Simulation summary

Q: What does r2SCAN+D3(BJ) give for K2NaLiSSe in Pmm2 (under biaxial strain of +0.5% in the (100) plane)?
A: The strain energy per atom is 0.225 meV per atom and the average in-plane normal stress (+ tensile, − compressive) is 0.286 GPa.

Task: estimate the r2SCAN+D3(BJ) result for Na2La4Ta2S11O in P1 (at p = 6 GPa).
Answer: mean electronic dielectric constant ε∞ 7.529 and directionally averaged long-wavelength refractive index 2.744

Task: estimate the optB88-vdW result for TaNbAsN in Pc.
Answer: ΔEf -0.68 eV atom⁻¹

Task: estimate the PBEsol result for ordered GaP0.8As0.2 in R3m.
Answer: calculated band-gap energy 1.25 eV
In the lab, GaP0.8As0.2 (alloy, F-43m) shows a band gap of 2.2 eV (300 K).

Q: What does PET-MAD-S 1.6 (machine-learned potential) give for Nb7Mo in I4/mmm?
A: The VRH shear modulus G is 20.15 GPa, the polycrystalline Young's modulus (Hill) is 57.10 GPa, the single-crystal elastic constant C11 is 140.9 GPa, the single-crystal elastic constant C12 is 113.5 GPa, the single-crystal elastic constant C13 is 91.72 GPa and the single-crystal elastic constant C33 is 158.9 GPa.

Q: What does r2SCAN give for ScV2Ga4 in I4/mmm?
A: The density is 6.601 g/cm^3, the average nearest-neighbor distance is 2.596 Å, the a-axis length is 6.448 Å, the unit-cell edge length c is 5.152 Å and the mean Sc-site bond distance (CN = 4) is 2.743 Å.
Experiment gives it a = 6.432, c = 5.216 Å (experimental value quoted from Grin et al.).

Task: estimate the SevenNet-0 (machine-learned potential) result for Ta2V2W3 in R-3m.
Answer: single-crystal elastic constant C44 43.94 GPa, VRH Poisson's ratio 0.410, longitudinal wave velocity of the polycrystalline aggregate 4.564 km s⁻¹, transverse wave speed cT in a polycrystalline solid 1.783 km s⁻¹ and Debye characteristic temperature from elastic data 238.9 K

Task: estimate the HSE06 result for ordered CdS0.25Se0.75 in P-4m2.
Answer: calculated band-gap energy 1.37 eV

Q: What does PBEsol give for ScCu4Ga in F-43m?
A: The VRH shear modulus G is 63.22 GPa, the polycrystalline Young's modulus (Hill) is 164.1 GPa, the single-crystal elastic constant C11 is 197.6 GPa, the single-crystal elastic constant C12 is 104.0 GPa, the single-crystal elastic constant C44 is 77.33 GPa and the VRH Poisson's ratio is 0.298.

Q: What does WC give for Hf2ScN in P6_3/mmc?
A: The density of electronic states g(E) within roughly 0.2 eV on either side of the Fermi level is 1.031 states/eV per atom.

Q: What does r2SCAN give for HfCo2B2 in I4/mmm?
A: The ΔEf is -0.64 eV atom⁻¹.

Task: estimate the r2SCAN+rVV10 result for SrGa2Si2 in P-3m1.
Answer: density of electronic states g(E) within roughly 0.2 eV on either side of the Fermi level 0.149 states/eV per atom

Task: estimate the r2SCAN result for carborundum in Imm2 (+3% equibiaxial strain in (001), other strain components zero).
Answer: strain energy per atom 32.97 meV per atom and average in-plane normal stress (+ tensile, − compressive) 14.70 GPa

Task: estimate the SCAN+rVV10 result for cuprite (red copper oxide) (under biaxial strain of +1.5% in the (111) plane).
Answer: calculated Eg (direct) 0.779 eV
Experiment gives unstrained Cu2O (cuprite, Pn-3m) a band gap of 2.17 eV.

Task: estimate the HSE06 result for InAl5AsSb5 in P3m1 (at p = 1.5 GPa).
Answer: calculated band-gap energy 1.26 eV

Task: estimate the r2SCAN result for AgInSn in Ima2.
Answer: volume per atom 23.0 Å³ per atom